Simulation summary

DFT (PBEsol) gives InScO3 in P63/mmc (+0.75% biaxial strain in the (0001) plane) a calculated minimum direct energy gap of 2.295 eV.
DFT (PBEsol) gives a 2D sheet of InBCO a calculated minimum direct energy gap of 0.710 eV.
DFT (PBE) gives CaSnPbCl6 in P312 (+2.4% biaxial strain in the (0001) plane, other dimensions held) an electron band mass of 0.67 m_e.
DFT (PBEsol) gives Si2GeO6 in C222 (-0.8% biaxial strain in the (001) plane) a first-shell Ge bond distance (max.) of 1.729 Å and an out-of-plane strain normal to (001) of 0.994 %.
DFT (PBEsol) gives CuAgCl2 in P-4m2 (at 2 GPa) (remark: without LO-TO splitting) a highest-frequency Γ mode without LO–TO splitting of 259 cm-1.
DFT (PBE) predicts that white tin (tin) (-1.6% uniaxial strain along [110]) (remark: without LO-TO splitting) has a highest-frequency Γ mode without LO–TO splitting of 125 cm-1. In experiments on unstrained Sn (β-Sn, I41/amd), the highest zone-centre phonon is 132.5 cm⁻¹ (Γ5 mode, neutron scattering).
optB88-vdW gives Ba3Ti2SnO9 in #123 a calculated band-gap energy of 1.7 eV.
DFT (PBE) predicts that PbF2 (lead fluoride) in #225 has a mean atomic volume of 18 Å³ per atom. As measured, PbF2 (Fm-3m) has a volume of 17.38 Å³/atom (diffraction).
DFT (PBEsol) predicts that Ni3Fe in #12 has an a of 8.172 Å, a unit-cell parameter b of 2.460 Å, a c-axis length of 4.277 Å, a mass density of 9.098 g/cm^3, an average nearest-neighbour interatomic distance of 2.458 Å and a β (conventional cell) of 99.99 deg.
GFN1-xTB (tight binding) predicts that SiGe in Pmma (+3.6% uniaxial strain along [001], other dimensions held) has a lowest optical-branch frequency at the BZ center (negative for an imaginary mode) of 89.97 cm-1.
PBE+U predicts that Sr2MnSbO6 in #139 has a mean atomic volume of 13 Å³ per atom.
PBEsol+D3(BJ) gives InGaSe2 in #160 a formation energy of -0.5 eV atom⁻¹.
hybrid DFT (HSE06) gives InGaPAs in #160 a calculated band-gap energy of 0.9 eV.
HSE06@PBE gives Zn2SSe in #115 (-2.4% biaxial strain in the (001) plane) a calculated band-gap energy of 2.7 eV.
DFT (PBEsol) predicts that ThCu2 in #191 has a mean atomic volume of 19 Å³ per atom. When it is measured, the volume is 19.02 Å³/atom (diffraction).
DFT (PBE) predicts that GeSiO4 in #143 (P3 order with 50% unlike pairs) has a formation energy of -2.2 eV atom⁻¹.
DFT (r2SCAN) predicts that epsilon-niobium nitride in #194 (started as P63/mmc (form 1)) has a mean atomic volume of 11 Å³ per atom. Experimentally, NbN (Fm-3m) has a volume of 10.52 Å³/atom (diffraction).
DFT (PBEsol) predicts that Co6GaAl in P4/mmm (at 1.5 GPa) has a magnetic moment of 1.0 μB per atom.
MACE-MPA-0 (machine-learned potential) predicts that CoMnO3 in #148 (+1.6% biaxial strain in the (0001) plane, other dimensions held) (remark: not the ground state) has a strain-induced change in total energy of 6.199 meV/atom and an average in-plane stress (σxx + σyy)/2 (tensile > 0) of 5.859 GPa.
DFT (PBE) predicts that FePtAuNi in #47 (at 4 GPa) has a first-shell Ni bond distance (max.) of 2.751 Å and a relative change in volume ΔV/V0 of -2.044 %.
CHGNet 0.3.0 (machine-learned potential) gives AlB2-type titanium diboride (at 12 GPa) a mean atomic volume of 8 Å³ per atom. In the lab, TiB2 (P6/mmm) at ambient pressure shows a volume of 8.59 Å³/atom (diffraction).
PBE0 predicts that HgZnSeTe in #160 (-3% uniaxial strain along [0001], other dimensions held) has a calculated band-gap energy of 1.1 eV.
DFT (PBEsol) predicts that GaNbO4 in Cmmm has a calculated minimum direct energy gap of 1.570 eV.
SevenNet-l3i5 (machine-learned potential) predicts that HfWGa6 in C2/m has a lowest optical-branch frequency at the BZ center (negative for an imaginary mode) of 51.25 cm-1.
DFT (r2SCAN) gives a 2D sheet of Sn2SSe (remark: doubtful: the k-points may have missed a band edge, or a crossing of bands) a valence band maximum below the vacuum level of 4.4 eV.
DFT (PBEsol) predicts that half-Heusler ScNiBi (-0.8% biaxial strain in the (001) plane) has a strain-induced change in total energy of 1.773 meV/atom and an average in-plane stress (σxx + σyy)/2 (tensile > 0) of -1.741 GPa.
DFT (PBEsol) predicts that nickeline (NiAs) in P63/mmc has a lowest optical-branch frequency at the BZ center (negative for an imaginary mode) of 113.8 cm-1.
GW (G0W0@PBE) predicts that BaHfO2S in P4/mmm has a calculated minimum direct energy gap of 3.517 eV.
PBE+D3(BJ) gives WSSe in #187 (+0.8% biaxial strain in the (0001) plane) a mean atomic volume of 19 Å³ per atom.
LAK gives HfZr2TiO8 in #21 (+3% biaxial strain in the (001) plane) (remark: doubtful) a reciprocal of the direction-averaged inverse hole effective mass of 3.203 m_e.
MACE-MPA-0 (machine-learned potential) gives CoPt3Ge2Si2 in Pm a bulk modulus B of 173 GPa.
DFT (r2SCAN) gives BaSrTi2O6 (BST50) in #107 (-1.2% biaxial strain in the (001) plane) a calculated band-gap energy of 2.3 eV. Experimentally, Ba0.5Sr0.5TiO3 (alloy, Pm-3m) has an optical gap of 3.2 eV (film, spin-coated at 8000 rpm on Si, annealed at 850 C, Tauc plot from reflectance).